Calculated properties

SiO2 in Fddd, +0.5% biaxial strain in the (001) plane
functional: BLYP
average volume per atom: 14.4 Å^3/atom
measured: unstrained SiO2 (P3221): volume = 12.54 Å³/atom (diffraction)

Ti2SiO6 in No. 5, uniaxial strain ε = -1% along [001]
functional: PBEsol
average volume per atom: 16.7 Å^3/atom

rock-salt CsCl, biaxially strained by +2% in the (001) plane
functional: PBEsol
average volume per atom: 42.5 Å^3/atom
measured: unstrained CsCl (Fm-3m): volume = 43.24 Å³/atom (diffraction)

AuGaAl in No. 216, biaxially strained by +1.5% in the (001) plane
functional: SevenNet-0 (machine-learned potential)
average volume per atom: 19.2 Å^3/atom

wurtzite GaN in No. 186
functional: r2SCAN
average volume per atom: 11.4 Å^3/atom
measured: volume = 11.52 Å³/atom (diffraction)

Ba2ZrTiO6 in P4/mmm
functional: PBEsol
average volume per atom: 13.6 Å^3/atom

CrZrCN in No. 8
functional: PBE
average volume per atom: 10.8 Å^3/atom

BaZrO2 in No. 160, uniaxial strain ε = -3% along [0001]
functional: PET-MAD-S 1.6 (machine-learned potential)
average volume per atom: 19.7 Å^3/atom

Mg4Pr5Mn2 in No. 55
functional: PBE
average volume per atom: 27.6 Å^3/atom

NbZrCN in No. 123, under 4 GPa pressure
functional: PET-OMat-S (machine-learned potential)
average volume per atom: 11.7 Å^3/atom

Ti3NbSi2Ge2 in No. 47
functional: r²SCAN+rVV10
average volume per atom: 15.6 Å^3/atom

ScTaNO in No. 187
functional: MACE-MPA-0 (machine-learned potential)
average volume per atom: 10.8 Å^3/atom